Simulation summary

Q: What does DFT (LDA) give for CdI2-type magnesium iodide (space group P-3m1, #164) (-1% (0001) biaxial strain)?
A: The computed band gap is 3.3 eV.

Q: What does MACE-MPA-0+D3(BJ) (machine-learned potential) give for OSYb2 (space group P4/mmm, #123)?
A: The shear modulus (Hill average) is 46.84 GPa, the Young's modulus (Hill average) is 122.7 GPa, the elastic constant C11 is 187.1 GPa, the elastic constant C12 is 103.1 GPa, the elastic constant C13 is 39.55 GPa and the elastic constant C33 is 231.3 GPa.

Q: What does DFT-PBEsol give for ORbSeTi (space group Pmm2, #25)?
A: The volume is 25 Å³/atom.

Q: What does PW91 give for Hf2O8SiSn (space group Cmm2, #35) (remark: doubtful: it includes the strain energy of another functional's geometry)?
A: The energy of formation is -2.7 eV/atom.

Task: estimate the GFN1-xTB (tight binding) result for W3MoS7Se (space group P3m1) (remark: doubtful: it relaxed to a cell whose proportions differ from the given one's by over 8%).
Answer: volume 17 Å³/atom

Q: What does DFT-PBEsol give for HfO9Pb3TiZr (space group P3m1, #156)?
A: The computed band gap is 2.8 eV.

Task: estimate the DFT-r2SCAN result for FeSi-type OsSi (space group P213).
Answer: volume 13 Å³/atom
In experiments on it, the volume is 13.22 Å³/atom (diffraction).

Q: What does PBE+U give for Ca2LuNi3O7 (space group Pmmm, #47)?
A: The lattice constant a is 3.658 Å, the lattice constant b is 3.898 Å and the lattice constant c is 11.12 Å.

Q: What does DFT-PBE give for MgSnN2 (space group P-4m2)?
A: The volume is 14 Å³/atom.

Task: estimate the DFT-PBEsol result for Bi7Br3 (space group C2/m, #12) (P = 1 GPa).
Answer: longest distance from Br to its first shell of neighbours 3.263 Å and change in volume -2.668 %

Task: estimate the DFT-PBE result for FeCo2Se4 (space group C2/m).
Answer: net moment 0.3 μB/atom

Task: estimate the r2SCAN+D3(BJ) result for Se4SnTi (space group P-3m1, #164).
Answer: volume 24 Å³/atom